The (10$\bar{1}$0) facet of 2H-SiC in No. 186 (5.4 Å layer with hydrogen surface passivation) was studied in HSE06@PBE, where its calculated direct gap E$_g$,dir equals 4.612 eV. As measured, bulk SiC (3C, F-43m) has a smallest direct gap of 6.0 eV (298 K).
Al5InP2As3Sb in P1 was studied in DFT-PBE, where its enthalpy of formation equals -0.42 eV per atom.
Within PBE+D3(BJ), P substituting for Se (next to 3 In) in InGaSe2 in R3m (1 in 14) is found to have a substitution energy of 1.59 eV.
Within PBE+rVV10L, a neutral tungsten vacancy in NbW$_2$CN$_2$ in No. 187 (24-atom cell, chemical potentials of the pure elements) (remark: doubtful: it includes the strain energy of another functional's geometry) is found to have a formation energy E$_f$ of 2.82 eV.
Within DFT-PBEsol, a (001) film of Al$_2$Si$_2$O$_7$ (thickness: approx. 9 Å, indexing: ordered cell, substitution: Sc for outermost Al) is found to have an EA of 0.99 eV.
NaInH2O2 in C2 was studied in MACE-MPA-0 (machine-learned potential), where its atomic volume equals 13.3 Å³/atom.
CsCl-type HfCo was studied in PET-OMat-S (machine-learned potential), where its enthalpy of formation equals -0.40 eV per atom. As measured, HfCo (Pm-3m) has a formation enthalpy of -95 kJ/mol, or -0.4923 eV/atom (experimental value quoted from Guo and Kleppa).
Gallium replacing silicon in SnSiS$_2$Se$_2$ in No. 5 (+3% biaxial strain in the (001) plane ({110} in the parent tetragonal cell), 1/5 doping) was studied in DFT-PBEsol, where its lattice parameter a equals 8.009 Å, its lattice constant b equals 9.732 Å, its c-axis length equals 5.683 Å, its mean distance between the dopant and its 4 nearest neighbours equals 2.342 Å and its change in average atomic volume equals -0.342 %.
Within MACE-MPA-0 (machine-learned potential), Pb2STe in P3m1 is found to have an atomic volume of 32.5 Å³/atom.
Neutral iridium on the nickel site (site 3 of 3) in Ni$_3$IrSi$_4$ in No. 6 (32 atoms/cell) was studied in DFT-PBEsol, where its DOS near E$_F$ (about ±0.4 eV) equals 0.268 states/eV per atom.
Within DFT (r2SCAN), a neutral Sr vacancy in Sr2CuO3 in Immm (30-atom cell, from the pure elements) (remark: doubtful: it includes the strain energy of another functional's geometry) is found to have a formation energy E$_f$ of 6.26 eV.
HfWN$_2$O$_2$ in No. 12 was studied in HSE06@PBE, where its calculated energy band gap equals 2.38 eV.